## orthorhombic Lu₃GeS₂ (105) surface in No. 71
r²SCAN results
surface energy: 0.9 J/m2

## WO2 in I4/m
HSE results
volume: 12 Å³/atom
experiment: WO2 (P21/c): volume = 11.09 Å³/atom (diffraction)

## monoclinic YSc₂Zr₂N₅ (312̄) surface in No. 12
r²SCAN results
surface energy: 1.4 J/m2

## orthorhombic VF₂ (vanadium(II) fluoride) in No. 31, temperature: 300
Boltzmann equation in r2SCAN+U results
mean width of the phonons, as a share of their frequency, in r2SCAN+U at 300 K: 1.4 %
share of the lattice thermal conductivity that is tunnelling between modes at 300 K by the Boltzmann equation in r2SCAN+U: 6.00 %

## Li3Nb3MoRu4Ge4 in R3m, no spin
HSE results
energy of formation: -0.5 eV/atom

## orthorhombic perovskite cadmium titanium oxide in No. 62
HSE results
volume: 11 Å³/atom
experiment: CdTiO3 (Pna21): volume = 11.03 Å³/atom (diffraction)

## Zr2Mo2GeC3 in P63/mmc
isotropic Eliashberg theory in r2SCAN results
superconducting temperature by isotropic Eliashberg theory in r2SCAN: 26.2 K

## orthorhombic CdZnSb₂ in No. 19, temperature: 600, bands: hse06, carriers: electrons, doping: 19
strained cells' stresses (r2SCAN+rVV10) results
longitudinal modulus, as AMSET was given it: 87 GPa

## orthorhombic OF₂ (oxygen difluoride) in No. 41
r2SCAN0 results
volume: 16 Å³/atom

## rhombohedral RbGeH₃ (germylrubidium) in No. 160, (112̄0)-oriented surface
r2SCAN+rVV10 results
surface energy: 0.1 J/m2

## hexagonal NaAgIn₂O₄ in No. 194
r²SCAN results
static permittivity: 9

## cubic ScPtP in No. 216
r2SCAN+rVV10 results
energy of formation: -1.2 eV/atom

## tetragonal LiTaSF₄ in No. 129
r2SCANh results
electronic permittivity: 2.64
lowest optical vibration at Γ: 44 cm⁻¹
highest vibration at Γ, with the longitudinal shift: 692 cm⁻¹

## hexagonal NdZnSi in No. 187
r²SCAN results
energy of formation: -0.7 eV/atom

## Mg3Pd5Cu in I4mm
r²SCAN results
volume: 15 Å³/atom

## orthorhombic Ca₄Sc₃N₅ in No. 71
r²SCAN results
net moment: 0.0 μB/atom

## BaPrCuS3 in Cmcm, (131) surface
r2SCAN+rVV10 results
surface energy: 0.8 J/m2

## monoclinic Ga₁₃O₆Se₉ in No. 5, gap: HSE06, wavelength: 236, period: 100, width: 30, height: 150
Meep, on r2SCAN with the gap of HSE06 results
wire-grid extinction ratio at 236 nm: 43.6 dB
wire-grid transmittance at 236 nm: 32 %

## rhombohedral ThMo₆Te₆Se₂ in No. 148
r2SCAN+rVV10 results
energy of formation: -0.6 eV/atom

## hexagonal BiInS₂ in No. 193
GGA-PBEsol results
energy of formation: -0.4 eV/atom

## tetragonal TlYSe₄ in No. 140, start: r²SCAN, carriers: electrons
G0W0 from r2SCAN, with spin-orbit coupling where it matters, averaged at 300 K, over all directions results
mean electron mass by G0W0: 0.42 mₑ

## rhombohedral BiRuF₆ in No. 148
r²SCAN results
remark: the magnetic order is undecided
net moment: 0.0 μB/atom

## cubic Rb₄HgGa₁₂Sb₆P₄ in No. 217, temperature: 900, bands: hse06, carriers: electrons, doping: 19
perturbation theory (r2SCAN) results
electronic permittivity, as AMSET was given it: 14.2

## orthorhombic Si₂ON₂ (disilicon dinitride oxide) in No. 60, temperature: 300
Boltzmann equation in PET-MAD, on a structure that the potential relaxed and DFT didn't results
share of the lattice thermal conductivity that is tunnelling between modes at 300 K by the Boltzmann equation in a learned potential: 0.80 %
share of the heat-carrying phonons' scattering that is by four-phonon collisions at 300 K by the Boltzmann equation in a learned potential: 6.4 %
free path beyond which half of the heat is carried at 300 K by the Boltzmann equation in a learned potential: 186.7 nm
lattice thermal conductivity along a at 300 K by the Boltzmann equation in a learned potential: 40.09 W/(m K)
lattice thermal conductivity along b at 300 K by the Boltzmann equation in a learned potential: 71.38 W/(m K)
lattice thermal conductivity along c at 300 K by the Boltzmann equation in a learned potential: 73.41 W/(m K)